Computed values

Ca3GaAs3 [Pnma]
functional: G0W0 with spin-orbit coupling
theoretical band gap Eg: 1.27 eV

tetragonal Ir1 Mn2 Pt1 [P4/mmm, #123]
functional: GGA-PBE
formation enthalpy: -0.34 eV atom⁻¹

rhombohedral Br1 Nb1 Se1 [R3m, #160]
functional: r²SCAN+rVV10
net magnetization: 0.00 Bohr magnetons per atom

NaGaO2 [Pna21]
functional: r²SCAN
net magnetization: 0.00 Bohr magnetons per atom

orthorhombic Na1 P3 Si2 [Cmc21, #36]
functional: r²SCAN+rVV10
frequency of the lowest Γ-point optical mode: 81 cm⁻¹
maximum phonon frequency ω_max at Γ (with NAC): 548 cm⁻¹

tetragonal Be1 Cu2 S4 Si1 [I-42m, #121]
functional: r²SCAN, quasi-harmonic to first order
r2SCAN-calculated average linear thermal expansivity at T = 300 K: 8.9 ppm/°C
average linear thermal expansion coefficient from 300 to 1000 K calculated with r2SCAN: 10.3 ppm/°C
average Grüneisen parameter at 300 K (r2SCAN): 1.17
constant-volume thermal pressure coefficient at 300 K from the r2SCAN functional: 2.44 MPa/K
r2SCAN a-axis CTE at 300 K: 5.8 ppm/°C
linear thermal expansion coefficient along the b axis at 300 K (r2SCAN): 5.8 ppm/°C

rhombohedral Ca13 Mg8 O42 Te7 [R3, #146]
functional: r²SCAN
net magnetization: 0.00 Bohr magnetons per atom

hexagonal Mn2 S1 Se1 [P-6m2, #187]
functional: HSE
theoretical minimum direct band gap: 2.77 eV

tetragonal Cs1 Cu1 Mg1 S2 [I-4m2, #119]
functional: r²SCAN
theoretical band gap Eg: 2.31 eV

monoclinic Ag1 Ge2 Na5 S7 [C2/c, #15]
functional: r²SCAN
electronic contribution to the dielectric constant: 4.30
frequency of the lowest Γ-point optical mode: 26 cm⁻¹
maximum phonon frequency ω_max at Γ (with NAC): 434 cm⁻¹

cubic Ba1 Sr1 [Pm-3m, #221]
functional: r²SCAN
net magnetization: 0.00 Bohr magnetons per atom

hexagonal H2 Lu3 Si4 [P-62m, #189]
functional: r²SCAN
net magnetization: 0.00 Bohr magnetons per atom

monoclinic Cl11 Cs1 Hg5 [C2/m, #12]
functional: G0W0 with the Bethe-Salpeter equation (from r²SCAN)
energy of the lowest-lying direct excitonic state at the G₀W₀+BSE level: 4.51 eV
theoretical electron–hole binding energy counted in the optical gap E_opt: 0.71 eV

hexagonal Hg1 Nb1 S2 [P-6m2, #187]
functional: r²SCAN+rVV10, for the best-conducting or the mean polarisation
lowest plasmon energy for the electric field along the most conductive direction or averaged over directions: 1.50 eV

cubic Ni1 P1 S1 [P213, #198]
functional: r²SCAN
atomic volume: 14.2 Å^3/atom
experimental value: volume = 14.16 Å³/atom (diffraction)

tetragonal As1 Se1 Th1 [I4/mmm, #139]
functional: r²SCAN+rVV10, for the best-conducting or the mean polarisation
remark: above a zero of ε1 at 1.31 eV that is too damped to count
lowest plasmon energy for the electric field along the most conductive direction or averaged over directions: 17.65 eV

rhombohedral Ca4 O3 Se4 [R3m, #160]
functional: optB86b-vdW
density: 3.91 g cm⁻³
decomposition energy (negative if stable): 137 meV/atom

Y2Os3Al9 [Cmcm]
functional: a learned potential, quasi-harmonic to first order, on a structure that the potential relaxed and DFT didn't
orientationally averaged coefficient of linear thermal expansion α at 300 K from a machine-learned interatomic potential: 8.4 ppm/°C
mean linear thermal expansion coefficient from 300 to 1000 K predicted by a machine-learning potential: 9.1 ppm/°C
mean Grüneisen constant at 300 K using a machine-learned force field: 1.48
αV KT (300 K, ML potential): 3.27 MPa/K
a-axis CTE at 300 K (MLIP): 9.2 ppm/°C
linear thermal expansion coefficient along the b axis at 300 K from a machine-learned potential: 12.4 ppm/°C

KCrSnS4 [Pm]
functional: r²SCAN+rVV10
atomic volume: 24.1 Å^3/atom

Rb2Pb4O7 [P-1]
functional: r²SCAN
theoretical band gap Eg: 1.36 eV

cubic La1 Pt3 [Pm-3m, #221]
functional: r²SCAN+rVV10
density: 16.31 g cm⁻³
decomposition energy (negative if stable): 130 meV/atom
atomisation energy per atom: 6.52 eV atom⁻¹
D(EF): 0.58 per eV per atom

ilmenite-type LiNbO3
functional: r²SCAN
ε(0): 21.6
experimental value: LiNbO3 (R3c): static permittivity = 28 (single crystal, 298 K, component along modulating field)

monoclinic I2 O2 Sr3 [C2/m, #12]
functional: r²SCAN+rVV10
theoretical band gap Eg: 3.24 eV

Ca2BiH2 [I4/mmm]
functional: r²SCAN
net magnetization: 0.00 Bohr magnetons per atom